When monoclinic platinum iridium silicide (Pt3IrSi4) (No. 8) is calculated with revTPSS (remark: doubtful: it includes the strain energy of another functional's geometry), the formation energy from the elements is -0.7 eV per atom. We ran MACE-MPA-0 (machine-learned potential) on a magnesium dopant on an indium site in CuAu-ordered InGaP2 (No. 115) (1 in 8) and found that its substitution energy is -0.7 eV. When trigonal aluminum indium gallium antimonide (AlIn2Ga3Sb6) (No. 157) is calculated with PET-OMAD-S (machine-learned potential), the bulk elastic modulus is 45 GPa. We ran DFT-PBEsol on a (100) slab of orthorhombic magnesium cadmium zinc selenide (MgCdZn3Se5) (No. 44) (4.1 Å film) and found that its E_surf is 0.3 J/m^2. We ran PET-MAD-S 1.6 (machine-learned potential) on monoclinic tantalum niobium vanadium oxide (Ta2NbVO10) (No. 6) and found that its cell volume per atom is 17 Å³ per atom. We ran DFT-PBE on nitratine (sodium nitrate) and found that its cell volume per atom is 13 Å³ per atom. When it is measured, the volume is 12.28 Å³/atom (diffraction). When a (010) slab of orthorhombic calcium zinc oxide (CaZn3O4) (No. 38) (3.9 Å film) is calculated with DFT-r2SCAN (remark: doubtful: the cells may differ in a second way, such as a distortion that only some of them made, so their differences needn't come from the stated change), the ⟨dNN⟩ is 1.923 Å, the z_max − z_min of the slab's atomic positions is 2.796 Å and the shortest nearest-neighbor distance is 1.848 Å. We ran DFT-PBEsol on Ni3Sn-type Ti3In (remark: doubtful) and found that its D(E) averaged from about 0.2 eV below to about 0.2 eV above EF is 0.851 states/eV per atom. We ran HSE06@PBE on a two-dimensional (2D) nanosheet of orthorhombic WSeTe (No. 62) (1 layer) and found that its E_vac − E_CBM is 3.1 eV. We ran DFT-PBE on a B1 niobium monocarbide(001) slab (13.3 Å film) and found that its D(E) averaged from about 0.2 eV below to about 0.2 eV above EF is 0.328 states/eV per atom. When monoclinic K4Na4Si3GeAs8 (No. 5) is calculated with PET-OMAD-S (machine-learned potential), the transverse wave speed cT in a polycrystalline solid is 1.701 km/s and the Debye characteristic temperature from elastic data is 189.4 K. When an orthorhombic Al3Sb2P(110) slab (No. 36) (12.5 Å film) is calculated with MACE-MPA-0 (machine-learned potential), the E_surf is 0.6 J/m^2.